Calculated properties

WMoC [I4̄m2, #119] was studied in PBE, where its K0 equals 296 GPa.
Within optB88-vdW, a nanosheet of ordered W₀.₅Mo₀.₅Se₂ [Pmma, #51] (1L) is found to have a VBM depth below vacuum of 5.51 eV.
Within r2SCAN+rVV10, a nanosheet of 3R-tungsten(IV) sulfide [R3m, #160] (1L) is found to have a VBM depth below vacuum of 5.89 eV. As measured, WS2 (R3m) has an ionisation energy of 5.74 eV (film, 1 layer).
a (112̄0)-oriented RhCo surface [R3̄m, #166] (5.2 Å thick) was studied in r2SCAN, where its work function φ equals 4.39 eV.
ordered CoNiGe₀.₅Si₁.₅ [Pm, #6] was studied in PBEsol, where its mean separation ⟨d⟩ between nickel and its 10 closest neighbors equals 2.485 Å and its mean separation ⟨d⟩ between cobalt and its 10 closest neighbors equals 2.481 Å.
The (110) surface plane of vacancy-ordered double perovskite cesium hexabromoplatinate(IV) (7.8 Å thick) was studied in PET-OMAD-S (machine-learned potential), where its E_surf equals 0.09 J/m2.
Within LDA, a (010)-oriented TiRuO₄ surface [Cmmm, #65] (6.7 Å thick) (remark: doubtful: it includes the strain energy of another functional's geometry) is found to have an E_surf of 0.95 J/m2.
Within LDA, HfSSe [C2/m, #12] (remark: doubtful) is found to have an effective mass of electrons of 0.45 m0.
ordered K₀.₅Na₀.₅LaTi₂O₆ [Imm2, #44] was studied in MACE-MPA-0 (machine-learned potential), where its average volume per atom equals 12.1 Å³ per atom.
hcp Co [P63/mmc] (under -1.2% of biaxial strain in the (0001) plane) was studied in PBEsol (remark: doubtful), where its density of states within about 0.4 eV of the Fermi energy equals 0.998 states/eV per atom and its spin polarization near EF equals -43.44 %.
Within PET-OMat-S (machine-learned potential), AuCuSn₈ [C222, #21] is found to have an average volume per atom of 25.6 Å³ per atom.
ordered Hf₀.₂₅Zr₀.₇₅O₂ [Amm2, #38] was studied in HSE06, where its theoretical maximum gap around the Fermi energy equals 5.828 eV and its theoretical ε(lowest unoccupied) − ε(highest occupied) equals 5.828 eV.
The (001) surface plane of HfO₂ (hafnium(IV) oxide) [Pbca, #61] (15.2 Å thick) was studied in PBE0@PBE, where its electron affinity (EA) equals 2.52 eV. When HfO2 (phase not stated) is measured, the electron affinity is 2.5 eV.
The (110) surface of HfTiO4 [Pmc21] (10.7 Å film) was studied in PBEsol, where its theoretical min. direct gap equals 3.138 eV.
Within rev-vdW-DF2, a nanosheet of α-tin(II) oxide (1L) is found to have a cleavage energy Ecl of 0.41 J/m2.
Within PBE+rVV10L, a nanosheet of 1T-titanium(IV) selenide [P3̄m1, #164] (5-layer stack) is found to have a density of states within about 0.2 eV of the Fermi energy of 0.313 states/eV per atom.